Calculated properties

C2F6Hg2O6S2 (P-1), at 1.5 GPa by r2SCAN+D3(BJ) => volume 13.3 Å3/atom; vs observed: C2F6Hg2O6S2 (P-1) at ambient pressure: volume = 15.53 Å³/atom (diffraction)
Mo₂Ta₂CN₃ (P3m1, no. 156), +0.5% [0001] uniaxial strain by r2SCAN => volume 10.6 Å3/atom
RhRuCa₂O₆ (C2/m, no. 12) by r2SCAN => avg. NN distance at the Rh site (6 neighbors) 2.023 Å
Co₂MnGe (Fm-3m, no. 225), (001) biaxial strain, ε∥ = +1.6%, ε⊥ = 0 by PET-OMat-S (machine-learned potential) => energy relative to the unstrained structure 7.864 meV per atom, half-trace of the in-plane stress tensor (compression negative) 6.418 GPa
AlGa₄As₂Sb₃ (Imm2, no. 44) by HSE06 => calculated Eg^dir 0.843 eV
chlorine (Cl) (Pbca, no. 61), at 2 GPa by LDA => me* 0.83 mₑ
CdSc4Sb4Se (R3m) by r2SCAN (remark: doubtful) => mh* (harmonic average over directions) 1.652 mₑ
Ni₃Co₃Ru (R3m, no. 160), biaxial ε∥ = +2.25%, (0001) plane by r2SCAN => spin polarisation near the Fermi level -56.50 %, max. atomic spin moment ms 2.035 μ_B, energy relative to the unstrained structure 14.67 meV per atom, half-trace of the in-plane stress tensor (compression negative) 8.927 GPa
MnNi2As (P4/mmm), -2.4% biaxial strain in the (001) plane, other dimensions held by MS-B86bl => total magnetic moment per atom 0.01 Bohr magnetons per atom
NbMn₂MgO₆ (P1, no. 1) by PBEsol+DMFT => largest persistent d-electron local moment in the paramagnet 4.805 μ_B, largest instantaneous d-shell magnetic moment 4.825 μ_B
Ag₂SrBaPSb (Imm2, no. 44), cell parameters taken from BaSrAg₂AsSb by optPBE-vdW => calculated energy band gap 0.00 eV
Y₆Mg₂N (Fm-3m, no. 225) by TASK => N(E) within ~0.2 eV of EF 0.544 states/eV per atom
C6H12Te2 (P-1) by r2SCAN+D3(BJ) => volume 11.5 Å3/atom
MnBa₂P₂O₈ (C2/m, no. 12), biaxial ε∥ = -0.8%, (001) plane by GAM => calculated energy band gap 0.95 eV
V5Al2C3 (R-3m), +1.5% shear strain between [1-100] and [11-20] by r2SCAN+D3(BJ)-ATM => calculated energy band gap 0.00 eV
Sn₂PtCo₂Pd (P3m1, no. 156) by PET-OMat-S (machine-learned potential) => ΔEf -0.11 eV atom⁻¹